Calculated properties

We ran HSE06@PBE on Hf1 O4 Si1 [P$\bar{6}$m2] and found that its theoretical direct gap E$_{g}$,dir is 6.381 eV.
We ran rVV10 on Zr2Co21B6 [Fm-3m] and found that its magnetic moment per atom is 0.67 μ_B/atom.
We ran GGA-PBE on O6 Pb1 Si2 Sr1 [P4/mmm] and found that its hole conductivity effective mass (directional harmonic mean) is 0.674 m0.
We ran r²SCAN on Cd1 Te2 Zn1 [P3m1] (under uniaxial strain of -1% in the [11$\bar{2}$0] direction) and found that its theoretical direct gap E$_{g}$,dir is 1.097 eV.
When orthorhombic LaMnO$_{3}$ is calculated with PBE+U, the unit-cell edge length a is 5.891 angstrom, the length of lattice vector b is 7.764 angstrom and the c-axis lattice parameter is 5.574 angstrom. When it is measured, a = 5.542, b = 5.732 Å (orthorhombic perovskite, on the paper's own axes).
When ZrSn3S8 [R-3m] is calculated with RPBE, the V/N is 25.5 Å^3/atom.
We ran GGA-PBE on Ag2 In1 Mg1 [Fm$\bar{3}$m] ([111] axis strained by -4.5%, remaining dimensions unchanged) (remark: doubtful: the k-mesh, or the interpolation on it, may be too coarse) and found that its electronic DOS in a window of about ±0.2 eV centered on the Fermi energy is 0.209 states/eV per atom and its average Fermi velocity is 13.70 10⁵ m/s.
We ran GGA-PBEsol on B4 Fe7 V1 [Cmm2] and found that its D$_{calc}$ is 7.739 g/cc, its mean nearest-neighbour distance is 2.116 angstrom, its unit-cell edge length a is 4.155 angstrom, its length of lattice vector b is 7.161 angstrom, its c-axis lattice parameter is 6.995 angstrom and its mean distance d$_{avg}$ of the 15 nearest atoms from the V site is 2.465 angstrom.
When As1 Cd2 Cl1 [P3m1] is calculated with PBE+D3(BJ), the wavenumber of the lowest-lying optical phonon at the Brillouin zone centre (negative if imaginary) is 25.86 1/cm.
When Ag4 Sc1 [I4/m] (external pressure of 6 GPa) is calculated with GGA-PBEsol, the unit-cell edge length a is 6.420 angstrom, the c-axis lattice parameter is 3.975 angstrom, the D$_{calc}$ is 9.659 g/cc, the mean nearest-neighbour distance is 2.837 angstrom, the minimum first-shell distance around Sc is 2.844 angstrom and the longest center-to-vertex distance in the Sc coordination polyhedron is 2.871 angstrom. Experiment gives Ag4 Sc1 (MoNi4 type (D1a), I4/m) at ambient pressure a = 6.574, c = 4.069 Å (powder).
When C3 Ge3 Pb2 Si4 [P3m1] is calculated with optB88-vdW, the electronic DOS in a window of about ±0.4 eV centered on the Fermi energy is 0.249 states/eV per atom.
When Ga1 K2 Na1 P2 [Ibam] (under uniaxial strain of +3% in the [010] direction) is calculated with GGA-PBE (remark: doubtful), the hole conductivity effective mass (directional harmonic mean) is 0.518 m0.